According to DFT-PBEsol, Pb2CaTa3O9 in P4/mmm, No. 123 (under biaxial strain of +1% in the (001) plane) has a density of states within about 0.4 eV of the Fermi level of 0.355 states/eV per atom, an energy relative to the unstrained cell of 3.230 meV/atom and a mean in-plane stress, positive in tension of 4.194 GPa.
According to DFT-PBEsol, ordered In0.4Ga0.6As in I-4m2, No. 119 (+2.25% [110] uniaxial strain) has a lowest optical phonon at the zone centre (negative if imaginary) of 45.09 cm⁻¹.
At the SevenNet-0 (machine-learned potential) level, TiSi2C3 in P3m1 shows a volume of 11.3 Å³ per atom.
According to PET-OMat-S+D3(BJ) (machine-learned potential), MoSeTe in R3m, No. 160 (under biaxial strain of +1% in the (0001) plane) has a volume of 22.2 Å³ per atom.
According to DFT-r2SCAN, GeSb in Fm-3m, No. 225 (under biaxial strain of +3% in the (001) plane) has a density of states at the Fermi level of 0.491 states/eV per atom, a mean Fermi velocity of 13.95 10⁵ m/s, an energy relative to the unstrained cell of 21.53 meV/atom and a mean in-plane stress, positive in tension of 4.188 GPa.
At the DFT-r2SCAN level, SrCd2Sb2 in P-3m1 shows a volume of 30.9 Å³ per atom. In the lab, SrCd2Sb2 (P-3m1) shows a volume of 30.04 Å³/atom (diffraction).
At the DFT-r2SCAN level, SrSi2 in P6/mmm, No. 191 (remark: without LO-TO splitting) shows a highest zone-center phonon of 412 cm⁻¹.
At the DFT-PBE level, K4NaCl5 in C2/m (-1% biaxial strain in the (001) plane) shows an electron effective mass of 0.45 electron masses.
At the LAK level, ordered Mg0.5Zn0.5Au3 in P4/mmm, No. 123 shows a theoretical band gap of 0.00 eV.
At the DFT-PBE level, Ta2O5 in Pmm2, No. 25 (under biaxial strain of +1% in the (100) plane) shows an electron effective mass of 0.58 electron masses.
At the MACE-MPA-0 (machine-learned potential) level, InGa4AlN6 in Cm, No. 8 shows a shear modulus (Hill average) of 93.74 GPa, a Young's modulus (Hill average) of 234.1 GPa, a Poisson's ratio (Hill average) of 0.248, a Vickers hardness (empirical estimate) of 14.15 GPa, a longitudinal speed of sound in a polycrystal of 6.977 km/s and a transverse speed of sound in a polycrystal of 4.036 km/s.
At the PW91+U level, LaScO3 in P3m1 shows a hole mass (harmonic mean over directions) of 2.056 m_e.
According to DFT-PBEsol, TaN in P63mc, No. 186 has a bulk modulus of 265 GPa. Measurements on TaN (P-6m2) find a bulk modulus of 369 GPa (powder, synchrotron XRD in a diamond anvil cell to 41 GPa).
At the WC level, Na2Se in P63/mmc, No. 194 (fixed Na2S cell) shows a theoretical smallest direct gap of 1.476 eV.
At the DFT-PBE level, Be2Ge in Fm-3m, No. 225 shows a density of states within about 0.2 eV of the Fermi level of 0.094 states/eV per atom.
At the MACE-MPA-0+D3(BJ) (machine-learned potential) level, Ba2TiSnO6 in Fm-3m, No. 225 shows a bulk modulus of 155 GPa.